Formula	Space group	System	lab value	Functional	Remark	Result
SrAuNiZn	R3m, No. 160	-	-	MACE-MPA-0 (machine-learned potential)	without LO-TO splitting	ω_max(Γ) 174 cm^-1
stannite CZGSe	I-42m, No. 121	+2% (001) biaxial strain	unstrained Cu2ZnGeSe4 (I-42m): volume = 21.73 Å³/atom (diffraction)	SOGGA	-	volume 21.5 A^3/atom
BaNi₃Ag₂	P6/mmm, No. 191	-	-	vdW-DF2	without LO-TO splitting	ω_max(Γ) 215 cm^-1
Ca₂CdSi	Fm-3m, No. 225	-	-	HSE06	-	calculated E_g 0.00 eV
Nb₂Pd	P4/nmm, No. 129	at 2 GPa	-	r2SCAN	-	near-Fermi-level density of states (DOS, window half-width ≈ 0.2 eV) 0.774 states/eV per atom
ordered Rb₀.₅Cs₀.₅PbAs	C2/m, No. 12	-	-	HSE06	-	lowest Γ-point phonon frequency excluding acoustic modes (imaginary reported as negative) 30.20 cm^-1
NbW4Mo	P-1	-	-	r²SCAN+SOC	-	near-Fermi-level density of states (DOS, window half-width ≈ 0.4 eV) 0.382 states/eV per atom
α-quartz silicon dioxide	-	+2% biaxial strain parallel to (0001), zero out-of-plane strain	unstrained SiO2 (P42/mnm): optical gap = 8.75 eV (single crystal, 290 K, optical absorption threshold)	optB88-vdW	-	calculated smallest direct gap 6.040 eV
InGa₂	I4/mmm, No. 139	-	-	PBEsol	-	volume 20.4 A^3/atom
HgCPN	P2₁/m, No. 11	-	-	r²SCAN+rVV10	-	ρ 5.341 g/cm^3; average nearest-neighbor distance ⟨d_NN⟩ 1.632 angstrom; cell length a 4.077 angstrom; lattice parameter b 7.049 angstrom; unit-cell edge length c 5.898 angstrom; β (conventional cell) 109.1 deg
CuAlS₂ (copper aluminum sulfide)	C2, No. 5	-	-	PET-OMAD-S (machine-learned potential)	-	lowest Γ-point phonon frequency excluding acoustic modes (imaginary reported as negative) 36.50 cm^-1
RuPb₂	I4/mcm, No. 140	at 6 GPa	-	PBEsol	-	volume 20.3 A^3/atom
ordered Cd₀.₅Hg₀.₅Te	R3m, No. 160	-	-	r2SCAN	-	volume 35.4 A^3/atom
δ-Sb₂Te	-	+0.75% (10-10) biaxial strain	-	HSE06+D3(BJ)	-	calculated E_g 0.00 eV
ordered Mg₀.₂Zn₀.₈Se₀.₂Te₀.₈	Imm2, No. 44	ε_[001] = +1.2%, uniaxial	-	r2SCAN	-	total (electronic + ionic) dielectric constant 9.9
RbCd₄P₂As	R-3m, No. 166	+1.5% biaxial strain parallel to (0001), zero out-of-plane strain	-	LDA	-	strain energy per atom 3.927 meV atom⁻¹; half-trace of the in-plane stress tensor (compression negative) 1.877 GPa